{"compound": "Cs₃RbAu₂As₂", "space_group": "Pm", "method": "HSE06", "theoretical smallest direct gap [eV]": 1.500}
{"compound": "Cs₂KZrOH₅", "space_group": "I4mm", "system": "under uniaxial strain of +1% in the [100] direction, other dimensions fixed", "method": "r²SCAN", "theoretical smallest direct gap [eV]": 2.880}
{"compound": "InB₃N₄", "space_group": "P-43m", "system": "external pressure of 3 GPa", "method": "HSE06", "theoretical smallest direct gap [eV]": 4.658}
{"compound": "ZnSiN₂", "space_group": "I-42d", "method": "PBEsol", "theoretical smallest direct gap [eV]": 3.348}
{"compound": "CClN", "space_group": "Pmmn", "method": "QSGW", "theoretical smallest direct gap [eV]": 10.32}
{"compound": "Li₂RaGeSe₄", "space_group": "I-42m", "system": "biaxial ε∥ = +0.8%, (001) plane", "method": "HSE06", "theoretical smallest direct gap [eV]": 2.412, "energy relative to the unstrained cell [meV/atom]": 0.687, "mean in-plane stress, positive in tension [GPa]": 0.506}
{"compound": "Hf₂CN₄", "space_group": "P-3m1", "system": "under uniaxial strain of -1% in the [0001] direction", "method": "PBEsol", "theoretical smallest direct gap [eV]": 2.645}
{"compound": "CaClI", "space_group": "C2/m", "system": "under uniaxial strain of +1.5% in the [001] direction", "method": "MGGAC", "theoretical smallest direct gap [eV]": 5.225}
{"compound": "Cs₂RbRhCl₆", "space_group": "Fm-3m", "method": "HSE06", "theoretical smallest direct gap [eV]": 3.511}
{"compound": "ordered GaP₀.₇₅Sb₀.₂₅", "space_group": "I-42m", "method": "HSE06", "theoretical smallest direct gap [eV]": 1.622}
{"compound": "CdAlAsSe", "space_group": "R3m", "method": "PBEsol0", "theoretical smallest direct gap [eV]": 2.534}
{"compound": "TiS₃", "space_group": "Cmcm", "system": "biaxial ε∥ = -0.75%, (010) plane", "method": "HSE06+D3(BJ)", "theoretical smallest direct gap [eV]": 0.894, "energy relative to the unstrained cell [meV/atom]": 1.540, "mean in-plane stress, positive in tension [GPa]": -1.452, "observed": "unstrained TiS3 (P21/m): optical gap = 1.0 eV (rounded literature value)"}
{"compound": "ordered Hg₀.₆Zn₀.₄Te", "space_group": "I-4m2", "system": "under uniaxial strain of -2.4% in the [001] direction", "method": "HSE06", "theoretical smallest direct gap [eV]": 0.714, "energy relative to the unstrained cell [meV/atom]": 1.816, "uniaxial stress, positive in tension [GPa]": -0.720}
{"compound": "Sr₄Mg₂Sb₃As", "space_group": "Cm", "method": "HSE12s+SOC", "theoretical smallest direct gap [eV]": 1.413}
{"compound": "AuGaTe2", "space_group": "P1", "method": "HSE06+D3(BJ)", "remark": "doubtful", "theoretical smallest direct gap [eV]": 0.974}
{"compound": "Al₂SnTe", "space_group": "I-42d", "method": "LDA", "theoretical smallest direct gap [eV]": 0.984}